Within PBE0, trigonal BaCd2P2 (P-3m1) (+0.5% (11-20) biaxial strain) is found to have a theoretical Eg (direct) of 1.860 eV. In experiments on unstrained BaCd2P2 (P-3m1), the band gap is 1.46 eV (powder, photoluminescence).
monoclinic SnGe2Si2 (Cm) (+0.5% (001) biaxial strain) was studied in GFN1-xTB (tight binding), where its average volume per atom equals 24.8 Å³ per atom.